trigonal Cs2LiAlF6 [P-3m1, trigonal], constrained to the Cs2LiRhF6 lattice
functional: r²SCAN
remark: without LO-TO splitting
highest-frequency Γ mode without LO–TO splitting: 650 cm⁻¹

orthorhombic Ta2Fe2Ir3Rh [Fmmm, orthorhombic]
functional: HLE17
average DOS within approximately ±0.2 eV of the Fermi level: 0.505 states/eV per atom
spin polarization P close to the Fermi level: -67.08 %
max. atomic spin moment ms: 2.901 μB

PbHg2ZnSe4 [Pm]
functional: PBEsol
remark: doubtful
hole effective mass mh* harmonically averaged over directions: 1.125 m_0

tetragonal RbMgAgTe2 [I-4m2, tetragonal], +1% [001] uniaxial strain
functional: mBEEF
strain-induced change in total energy: 0.275 meV atom⁻¹
uniaxial stress (tension positive): 0.298 GPa

orthorhombic Mg4Sc4CoNi [Cmmm, orthorhombic]
functional: PBEsol+DMFT
computed E_gap: 0.0 eV

monoclinic MgCd2PClI2 [Pm, monoclinic]
functional: PBEsol
bulk modulus K: 21 GPa

Nb2GeC MAX phase [P63/mmc]
functional: PBEsol
remark: without LO-TO splitting
highest-frequency Γ mode without LO–TO splitting: 634 cm⁻¹

NiAu2CuSn2 [Immm], +2.25% uniaxial strain along [001], other dimensions held
functional: PBEsol
average DOS within approximately ±0.2 eV of the Fermi level: 0.439 states/eV per atom
strain-induced change in total energy: 5.304 meV atom⁻¹
uniaxial stress (tension positive): 4.178 GPa

trigonal Ga3Al3P2Sb4 [P3m1, trigonal], -1.5% [11-20] uniaxial strain
functional: r²SCAN
average lateral strain: 0.357 %

CsCl-type AuMg
functional: PBEsol
mean atomic volume: 17 Å3/atom
measured: volume = 17.31 Å³/atom (diffraction)

Pr2Zr2O5S2 [I4/mmm]
functional: PBEsol
calculated density: 5.402 g cm⁻³
⟨dNN⟩: 2.268 Å
a: 3.963 Å
cell length c: 23.82 Å
average Zr-site bond length (5 nearest neighbors): 2.042 Å

orthorhombic Ge2Sn5C [Amm2, orthorhombic]
functional: HSE06
mean atomic volume: 27 Å3/atom

Mg5S3Se2 [I-4m2]
functional: PET-OMat-S (machine-learned potential)
stiffness matrix element C44: 24.45 GPa
polycrystalline Poisson's ratio ν (Hill average): 0.345
longitudinal sound speed in the polycrystalline material: 5.363 km/s
polycrystalline shear wave velocity: 2.607 km/s
θD from the mean sound velocity: 299.9 K

trigonal ZrGeC2 [P3m1, trigonal]
functional: PET-OMAD-S (machine-learned potential)
G_VRH: 48.66 GPa
isotropic Young's modulus in the Voigt–Reuss–Hill (VRH) scheme: 131.6 GPa
stiffness matrix element C11: 249.5 GPa
stiffness matrix element C12: 91.33 GPa
stiffness matrix element C13: 107.4 GPa
stiffness matrix element C33: 219.9 GPa

monoclinic Fe2As2O7 [C2/m, monoclinic]
functional: HSE12s
remark: doubtful: it relaxed to a cell whose proportions differ from the given one's by over 8%
magnetization M: 0.7 Bohr magnetons per atom

tetragonal Mg2HgZn2Se5 [I-4m2, tetragonal], pressure: 1 GPa
functional: r²SCAN
remark: without LO-TO splitting
highest-frequency Γ mode without LO–TO splitting: 341 cm⁻¹

rhombohedral In6TeS12 [R-3, rhombohedral]
functional: r²SCAN
remark: doubtful: it relaxed to a cell whose proportions differ from the given one's by over 8%; without LO-TO splitting
highest-frequency Γ mode without LO–TO splitting: 326 cm⁻¹

rhombohedral Ga5Al2P3Sb4 [R3m, rhombohedral], pressure: 4.5 GPa
functional: PBEsol
lowest optical-branch frequency at the BZ center (negative for an imaginary mode): 27.02 cm⁻¹

orthorhombic ZrMo5 [Cmmm, orthorhombic]
functional: LDA
computed E_gap: 0.0 eV

PdNi2Sn4 [R-3m], at 4 GPa
functional: PBEsol
lowest optical-branch frequency at the BZ center (negative for an imaginary mode): 87.84 cm⁻¹

tetragonal Ni5PtCo2 [I4/mmm, tetragonal]
functional: vdW-DF-cx
remark: doubtful: it includes the strain energy of another functional's geometry
formation energy per atom: 0.0 eV per atom

triclinic Rb2As2Cl3F5 [P1, triclinic]
functional: PBEsol
G_VRH: 2.27 GPa
isotropic Young's modulus in the Voigt–Reuss–Hill (VRH) scheme: 6.29 GPa
maximum phonon frequency at Γ (simulation cell): 637.9 cm⁻¹
polycrystalline Poisson's ratio ν (Hill average): 0.385
longitudinal sound speed in the polycrystalline material: 2.081 km/s
polycrystalline shear wave velocity: 0.899 km/s

orthorhombic MgCdInBi [Pmmm, orthorhombic], -1.6% [001] uniaxial strain
functional: PBEsol
mean atomic volume: 25 Å3/atom

tetragonal PbLaS2F [P4/nmm, tetragonal]
functional: HSE06
remark: without LO-TO splitting
highest-frequency Γ mode without LO–TO splitting: 368 cm⁻¹

hexagonal Mg4IrPdGe2 [P-6m2, hexagonal]
functional: optB88-vdW
mean atomic volume: 18 Å3/atom

NbW5V2 [I4/mmm]
functional: PBEsol
lowest optical-branch frequency at the BZ center (negative for an imaginary mode): 139.6 cm⁻¹
ρab (phonon-limited, 300 K): 4.220 μΩ-cm
phonon-limited resistivity along the c axis at 300 K: 4.213 μΩ-cm
electron-phonon coupling constant λ: 0.208
mean free path le of conduction electrons at 300 K: 19.69 nm

rhombohedral In4GaAsSb4 [R3m, rhombohedral], pressure: 4.5 GPa
functional: r²SCAN
volume change: -7.636 %

α-ZrNCl [Pmmn]
functional: rev-vdW-DF2
mean atomic volume: 20 Å3/atom
measured: ZrNCl (R-3m): volume = 17.29 Å³/atom (diffraction)

CaCd2Sb2 [P-3m1], at 6 GPa
functional: PET-OMAD-S (machine-learned potential)
remark: doubtful
average lattice thermal conductivity at 300 K: 1.897 W/(m·K)
lattice thermal conductivity perpendicular to the c axis at 300 K: 1.974 W/(m·K)
κL along the c axis at 300 K: 1.742 W/(m·K)
orientation-averaged phonon thermal conductivity at 300 K for isotopically pure material: 1.905 W/(m·K)
measured: CaCd2Sb2 (P-3m1) at ambient pressure: thermal conductivity = 1.06 W/(m K) (295 K, less the electrons' part, measured total less a negligible Wiedemann-Franz part)

hexagonal Ru4CuAl5 [P-6m2, hexagonal]
functional: MACE-MPA-0 (machine-learned potential)
remark: without LO-TO splitting
highest-frequency Γ mode without LO–TO splitting: 299 cm⁻¹

BaSrFeTaO6 [F-43m]
functional: r²SCAN
remark: not the ground state
mean atomic volume: 13 Å3/atom

tetragonal Rh2PtSn [P4/mmm, tetragonal]
functional: PET-OMat-S (machine-learned potential)
formation energy per atom: -0.3 eV per atom